WC predicts that WNb [#65] has a cell volume per atom of 16.5 Å³ per atom.

LDA predicts that RuCoCu4Al6 [#10] has a cell volume per atom of 13.2 Å³ per atom.

PBEsol predicts that Ba2SnPbO6 [#123] has a cell volume per atom of 14.9 Å³ per atom.

PET-OMAD-S (machine-learned potential) predicts that K2AgBi [Cmcm] (-0.75% uniaxial strain along [100]) has a cell volume per atom of 34.3 Å³ per atom. Measurements on unstrained K2AgBi (C2221) find a volume of 35.01 Å³/atom (diffraction).

PBEsol predicts that cubic LaCoO3 [Pm-3m] (at 7.5 GPa) has a cell volume per atom of 10.5 Å³ per atom. Measurements on LaCoO3 (Pm-3m) at ambient pressure find a volume of 11.15 Å³/atom (diffraction).

r2SCAN+rVV10 gives 2H-WSe2 [P63/mmc] a cell volume per atom of 20.7 Å³ per atom. When it is measured, the volume is 20.26 Å³/atom (diffraction).

PBE predicts that CuAu-I ordered InGaAs2 [#115] (+3% uniaxial strain along [110]) has a cell volume per atom of 26.9 Å³ per atom.

PET-OMat-S (machine-learned potential) gives Au3Cu3Sn2 [#38] a cell volume per atom of 17.5 Å³ per atom.

r2SCAN predicts that InAl3N4 [#8] (-3% uniaxial strain along [010]) has a cell volume per atom of 11.4 Å³ per atom.

PET-OMat-S (machine-learned potential) predicts that orthorhombic ZnGeN2 [Pna21] (+1.5% biaxial strain in the (001) plane) has a cell volume per atom of 12.0 Å³ per atom. When unstrained ZnGeN2 (Pna21) is measured, the volume is 11.40 Å³/atom (diffraction).

LAK gives CdZn3O4 [#115] a cell volume per atom of 13.4 Å³ per atom.

PBEsol predicts that W2MoV3Si3 [#107] has a cell volume per atom of 13.6 Å³ per atom.